Q: What does DFT-PBEsol give for cubic Ag2O (Pn-3m)?
A: The V/N is 17.3 Å³ per atom.
Experiment gives it a volume of 17.98 Å³/atom (diffraction).

Task: estimate the PET-MAD-S 1.6 (machine-learned potential) result for Ti2WRu3 (Cmmm) (-1.5% uniaxial strain along [100]).
Answer: V/N 14.7 Å³ per atom

Q: What does DFT-PBE give for CSi5 (P31m)?
A: The V/N is 16.6 Å³ per atom.

Q: What does PBE+U give for the lithium manganese niobium oxide Li2MnNb2O7 (I4/mmm)?
A: The V/N is 12.1 Å³ per atom.

Task: estimate the DFT-PBE result for the Mg-Hf-Fe-Pt compound MgHfFe2Pt2 (Imm2).
Answer: V/N 15.8 Å³ per atom

Task: estimate the PBE+U result for Gd3MnFeC6 (P63/m).
Answer: V/N 13.1 Å³ per atom

Q: What does DFT-PBEsol give for Ge2Zr3O10 (R-3m) (at 2 GPa)?
A: The V/N is 10.1 Å³ per atom.

Q: What does PET-OMat-S (machine-learned potential) give for NiFe (C2/m)?
A: The V/N is 11.3 Å³ per atom.
In the lab, NiFe (P4/mmm) shows a volume of 11.49 Å³/atom (diffraction).

Q: What does DFT (LDA) give for NiCrO4 (Cmcm) (+1.6% biaxial strain in the (001) plane)?
A: The V/N is 10.7 Å³ per atom.
In experiments on unstrained NiCrO4 (Cmcm), the volume is 11.51 Å³/atom (diffraction).

Task: estimate the PET-OMat-S (machine-learned potential) result for In2NP (P3m1).
Answer: V/N 21.0 Å³ per atom

Task: estimate the DFT-PBEsol result for Mg5SnO6 (Cm).
Answer: V/N 13.1 Å³ per atom

Q: What does DFT-PBE give for ordered Ag2Ge0.5Si0.5Sb2 (Amm2)?
A: The V/N is 24.9 Å³ per atom.

Task: estimate the PET-MAD-S 1.6+D3(BJ) (machine-learned potential) result for Cd2Zn3S4Se (R3m).
Answer: V/N 22.1 Å³ per atom

Task: estimate the PET-MAD-S 1.6 (machine-learned potential) result for the sodium lanthanum hafnium oxide NaLaHf2O6 (Fm-3m).
Answer: V/N 13.6 Å³ per atom

Q: What does GFN1-xTB (tight binding) give for ordered W0.5Mo0.5SSe (P3m1) (-2.4% biaxial strain in the (0001) plane) (remark: doubtful: it relaxed to a cell whose proportions differ from the given one's by over 8%)?
A: The V/N is 17.4 Å³ per atom.

Q: What does SevenNet-0 (machine-learned potential) give for Li2TaNbO6 (P4/mmm)?
A: The V/N is 12.6 Å³ per atom.

Q: What does SevenNet-l3i5+D3(BJ) (machine-learned potential) give for Zr2FeSe2S2 (Cm) (-1% biaxial strain in the (001) plane)?
A: The V/N is 19.6 Å³ per atom.

Task: estimate the GFN1-xTB (tight binding) result for CSi3 (Fmm2).
Answer: V/N 16.7 Å³ per atom

Task: estimate the DFT-PBEsol result for KLiBi2O6 (R32).
Answer: V/N 13.6 Å³ per atom

Task: estimate the DFT-r2SCAN result for HfSnTe2Se2 (C2) (+0.75% uniaxial strain along [100]).
Answer: V/N 37.0 Å³ per atom

Q: What does DFT-PBE give for the dysprosium cobalt gallium germanide Dy2Co3Ga7Ge2 (Cmcm)?
A: The V/N is 15.9 Å³ per atom.

Q: What does MACE-MPA-0 (machine-learned potential) give for ordered CdSe0.5Te0.5 (R3m)?
A: The V/N is 33.4 Å³ per atom.

Task: estimate the DFT-PBEsol result for the Ti-Nb-Ru compound TiNbRu2 (Fm-3m).
Answer: V/N 14.8 Å³ per atom

Q: What does DFT-r2SCAN give for the hafnium palladium germanide HfPdGe (P4/nmm)?
A: The V/N is 18.1 Å³ per atom.

Task: estimate the PET-OMat-S (machine-learned potential) result for Sr2MnMoO6 (Fm-3m) (at 4.5 GPa).
Answer: V/N 12.8 Å³ per atom
When Sr2MnMoO6 (P21/c) at ambient pressure is measured, the volume is 12.81 Å³/atom (diffraction).

Q: What does DFT-PBEsol give for Sn3SSeTe (Imm2)?
A: The V/N is 27.0 Å³ per atom.

Q: What does MACE-MPA-0 (machine-learned potential) give for the indium tantalum vanadium oxide In2TaVO8 (Amm2) (+2.4% uniaxial strain along [010])?
A: The V/N is 14.9 Å³ per atom.

Q: What does DFT (LDA) give for ordered PbS0.25Se0.25Te0.5 (R3m) (+1% biaxial strain in the (0001) plane)?
A: The V/N is 29.3 Å³ per atom.

Task: estimate the optB88-vdW result for K2IrF6 (potassium hexafluoroiridate(IV)) (P-3m1).
Answer: V/N 14.2 Å³ per atom
In the lab, it shows a volume of 15.00 Å³/atom (diffraction).

Q: What does SevenNet-0 (machine-learned potential) give for the strontium tungsten oxide Sr2WO4 (I4/mmm) (at 6 GPa)?
A: The V/N is 14.5 Å³ per atom.

Task: estimate the PBE+U result for the barium lead titanium oxide BaPbTiO4 (I4mm).
Answer: V/N 15.3 Å³ per atom

Task: estimate the DFT-PBEsol result for ordered Ge0.5Sn0.5O2 (P321).
Answer: V/N 20.4 Å³ per atom